| compound | symmetry | case | functional | remark | result | measured |
|---|---|---|---|---|---|---|
| Ag8Si | I4/mmm, no. 139 | - | GFN1-xTB (tight binding) | without LO-TO splitting | highest Γ-point phonon frequency 162 1/cm | - |
| Zn3MgSeTe3 | P3m1, no. 156 | - | r2SCAN | - | electron band mass 0.16 m₀ | - |
| BaGeAs2O8 | C2/m, no. 12 | - | PET-OMAD-S+D3(BJ) (machine-learned potential) | - | volume 14 A^3/atom | - |
| Cu2YGeP | I4mm, no. 107 | - | PBEsol | - | E_f -0.6 eV/atom | - |
| C4H10N4Se2 | P2_1/c, no. 14 | - | r2SCAN+D3(BJ)-ATM | - | harmonic average of the effective mass of holes over crystal directions 1.398 m₀ | - |
| SnZn2SiP4 | I-4, no. 82 | - | r2SCAN+rVV10 | - | electron band mass 0.40 m₀ | - |
| Ti2VNi3 | R-3m | +2% uniaxial strain along [1-100] | MEAM (force field) | - | total energy per atom referenced to zero strain 3.596 meV atom⁻¹; longitudinal stress in uniaxial tension (+) or compression (−) 4.127 GPa | - |
| ZrSeTe | P2_1/m, no. 11 | - | HSE06+D3(BJ) | doubtful: it includes the strain energy of another functional's geometry | ΔE relative to P1 4.73 meV atom⁻¹ | - |
| SnC | P63mc | +1.6% uniaxial strain along [11-20] | r2SCAN | - | volume 16 A^3/atom | - |
| Ag3Co5 | P3m1, no. 156 | no spin | PBEsol | - | DOS within ~0.2 eV of EF 2.296 states/eV per atom; relative energy (reference: run with ferromagnetic initial moments) 269.9 meV per Co atom | - |
| TiNb3C3 | R3m | - | RPA@r2SCAN | - | E_f -0.6 eV/atom | - |
| L10 NiPt | P4/mmm | +3% shear strain between [001] and [100] | HSE06 | doubtful: the cells may be in different spin or electronic states, so their differences needn't come from the stated change | DOS within ~0.2 eV of EF 0.383 states/eV per atom; spin polarization near the Fermi level -42.60 %; largest on-site spin moment 1.378 Bohr magnetons; total energy per atom referenced to zero strain -10.07 meV atom⁻¹; τ_shear 3.763 GPa | unstrained Ni0.5Pt0.5 (alloy, Fm-3m): ordered moment = 0.28 μB (for Ni, magnetic diffuse neutron scattering) |
| C8H6Te2 | P21/c | - | rVV10 | doubtful | electron band mass 1.93 m₀ | - |
| AuIrF6 | R-3, no. 148 | - | LDA | - | largest on-site spin moment 0.381 Bohr magnetons | - |
| Sc5AsTe4 | Immm | - | PBEsol | - | DOS within ~0.2 eV of EF 0.680 states/eV per atom; arithmetic mean of the Voigt and Reuss shear moduli 33.58 GPa; polycrystalline Young's modulus (Hill) 87.38 GPa; Voigt-Reuss-Hill Poisson ratio ν_VRH 0.301; longitudinal acoustic velocity (polycrystalline average) 4.541 km/s; shear sound speed (polycrystalline) 2.423 km/s | - |
| HfLi2SSe2 | C2/m, no. 12 | - | MACE-MPA-0 (machine-learned potential) | - | E_f -1.3 eV/atom | - |
| Al3NiAg2Mo2 | P4mm, no. 99 | - | HSE06 | - | net magnetic moment μ 0.2 Bohr magnetons per atom | - |
| Al6Ag2NiIr | Amm2, no. 38 | - | HSE06 | - | computed electronic band gap 0.0 eV | - |
| MgSnBr6 | P312 | - | r2SCAN | - | single-crystal elastic constant C13 19.36 GPa; single-crystal elastic constant C33 59.47 GPa; single-crystal elastic constant C44 16.07 GPa; Voigt-Reuss-Hill Poisson ratio ν_VRH 0.276; longitudinal acoustic velocity (polycrystalline average) 3.420 km/s; shear sound speed (polycrystalline) 1.903 km/s | - |
| Ge2CdO2I2 | C2/m, no. 12 | - | rVV10 | - | volume 24 A^3/atom | - |
| Nb2V2TaSi10 | I4/mmm, no. 139 | at 5 GPa | r2SCAN | - | (V − V0)/V0 -2.575 % | - |
| AgFeO4 | I-4, no. 82 | -0.8% biaxial strain in the (100) plane | MACE-MPA-0 (machine-learned potential) | - | volume 16 A^3/atom | - |
| Ni2Mn3PtFe2 | R3m, no. 160 | - | PET-OMat-S (machine-learned potential) | - | volume 12 A^3/atom | - |
| Mn5MgTe6 | P3m1, no. 156 | - | SevenNet-0 (machine-learned potential) | - | bulk modulus K 34 GPa | - |